DFT results

Formula; Space group; System; Method; Volume [Å³ per atom]; measured
Ge₂BiSb₃Te₈; Cm, no. 8; +3% uniaxial strain along [010]; PBEsol; 29.4; -
TiCuAl₄; Amm2, no. 38; -; CHGNet 0.3.0 (machine-learned potential); 15.1; -
V₂TaNbO₈; C2/m, no. 12; -3% uniaxial strain along [100]; MACE-MPA-0 (machine-learned potential); 11.5; -
Sr₂MgB₂O₆; C2/m, no. 12; -; PBEsol; 11.2; volume = 11.35 Å³/atom (113 K, diffraction)
SnGeSi₂O₈; P3, no. 143; -; PBE; 18.3; -
beta-LuBO₃; -; -; SevenNet-l3i5 (machine-learned potential); 11.4; volume = 11.31 Å³/atom (diffraction)
RuTiSn; P6₃/mmc, no. 194; -; PET-OMat-S (machine-learned potential); 16.9; -
YAl₂Si₂; P3̄m1, no. 164; -; PBEsol; 19.6; volume = 20.06 Å³/atom (diffraction)
Co₆HfZr₂Si₆; C2/m, no. 12; +3% biaxial strain in the (100) plane; r2SCAN; 13.7; -
Sc₅Al₂N₇; C2/m, no. 12; -; r2SCAN; 10.6; -
La2PtAuAl6; Cm; at 1 GPa; PBE; 20.6; -
SbB₇N₈; P6̄m2, no. 187; -; PBE+D3(BJ); 10.7; -